Computed values

Task: estimate the r2SCAN+rVV10 result for TlScSe2 [R-3m].
Answer: static εr 25.7

Task: estimate the r²SCAN result for wakefieldite (yttrium vanadate).
Answer: static εr 11.2
Measurements on YVO4 (I41/amd) find a static permittivity of 9.9 (polycrystal, microwave dielectric measurement).

Task: estimate the r²SCAN result for SrY2Si3O10 [P4/mmm].
Answer: static εr 25.8

Task: estimate the r²SCAN result for KLuO2 [R-3m].
Answer: static εr 13.4

Q: What does r2SCAN+rVV10 give for cotunnite (PbCl2) [Pnma]?
A: The static εr is 31.7.
Measurements on it find a static permittivity of 33.5 (293 K, at 500 kHz).

Q: What does r2SCAN+rVV10 give for ordered KNaSe1.5S1.5 [P21]?
A: The static εr is 11.0.

Task: estimate the r²SCAN result for BeB2C2 [Pmc21].
Answer: static εr 10.3

Task: estimate the r2SCAN+rVV10 result for ordered Ge0.875Si0.125 [P-43m].
Answer: static εr 15.6

Q: What does r²SCAN give for ordered BaHf0.875Ti0.125O3 [Amm2]?
A: The static εr is 36.2.

Task: estimate the r2SCAN+rVV10 result for CsAgTe [P4/nmm].
Answer: static εr 10.5

Task: estimate the r2SCAN+rVV10 result for ZnIn2SnTe4 [P3m1].
Answer: static εr 16.0

Task: estimate the r2SCAN+rVV10 result for LiInBr4 [I-4].
Answer: static εr 5.0

Task: estimate the HSE result for NaMgAs [P4/nmm].
Answer: static εr 16.9

Task: estimate the HSE result for KBi(CO3)2 [C2/c].
Answer: static εr 14.3

Task: estimate the r²SCAN result for CaTiF6 [Fm-3m].
Answer: static εr 5.9

Task: estimate the r2SCAN+rVV10 result for LaICl2 [P21/m].
Answer: static εr 9.5

Q: What does r²SCAN give for LiCdInO3 [C2/c]?
A: The static εr is 23.6.

Task: estimate the r2SCAN+D4 result for CdCl2-type cadmium dibromide.
Answer: static εr 7.4
In experiments on it, the static permittivity is 8.6 (C19).

Task: estimate the r²SCAN result for calcium scandium oxide (CaSc2O4) [Pnma].
Answer: static εr 20.1

Q: What does r²SCAN give for zircon-type neodymium orthovanadate?
A: The static εr is 10.6.
Measurements on NdVO4 (I41/amd) find a static permittivity of 12 (polycrystal, 96% dense, microwave dielectric measurement).

Task: estimate the r2SCAN+D4 result for bismuth(III) oxyiodide (BiOI) [C2/m].
Answer: static εr 20.8

Task: estimate the r²SCAN result for Sr2PtTiO6 [I4/m].
Answer: static εr 30.9

Q: What does r²SCAN give for ordered Ba0.5Sr0.5NpN3 [I222]?
A: The static εr is 46.3.

Task: estimate the r²SCAN result for CsNaAc2O4 [P63/mmc].
Answer: static εr 20.4

Q: What does r2SCAN+rVV10 give for potassium hexafluorovanadate(V) (KVF6) [R-3]?
A: The static εr is 6.3.

Task: estimate the r²SCAN result for CH2N2 [P21].
Answer: static εr 8.3

Task: estimate the r2SCAN+rVV10 result for cubic sodium tetraselenoantimonate.
Answer: static εr 13.0

Q: What does r2SCAN+D4 give for lithium tetrachloroiodate (LiICl4) [P4/n]?
A: The static εr is 8.5.

Q: What does r2SCAN+rVV10 give for Cs4Cu3Cd5Sb15 [R3]?
A: The static εr is 17.8.

Task: estimate the r2SCAN+rVV10 result for Te3O5F2 [P21].
Answer: static εr 18.1

Task: estimate the r²SCAN result for silver bismuth sulphide (AgBiS2) [R-3m].
Answer: static εr 90.9

Q: What does r²SCAN give for strontium dibromide (SrBr2) [Pmn21]?
A: The static εr is 7.2.